α-PbO2-type GeO2 by SevenNet-0 (machine-learned potential) => average volume per atom 9.5 Å^3/atom [measured: GeO2 (P42/mnm): volume = 9.26 Å³/atom (diffraction)]
Cu2NiSiSe4 (Pmn21) by PBEsol => crystallographic density Dx 5.568 g/cm3, average nearest-neighbour interatomic distance 2.318 Å, lattice constant a 7.549 Å, cell length b 6.540 Å, lattice parameter c 6.400 Å, average distance from the Ni site to its 4 nearest neighbors 2.303 Å
SnSe2 (No. 166) by HSE06+D3(BJ) => computed Eg^dir 1.268 eV [measured: SnSe2 (P-3m1): smallest direct gap = 1.62 eV (optical measurement)]
C15 ZrFe2 (Fd-3m) by PBEsol => net spin moment 0.97 Bohr magnetons per atom [measured: saturation moment per atom = 1.04 μB (cubic Laves, polycrystal, 4.2 K, saturation magnetization)]
Pb2BaTe3 (No. 164) by rMS-RPBEl => CBM effective mass 0.20 m₀
MnBAsO (Pmc21), at 12 GPa by PBEsol+U => highest spin magnetic moment among all atomic sites 3.907 Bohr magnetons
TiZr3Se8 (No. 215) by WC => computed Eg^dir 0.271 eV
AgAu2CuIn2 (P3m1) by MACE-MPA-0 (machine-learned potential) => E_form -0.02 eV atom⁻¹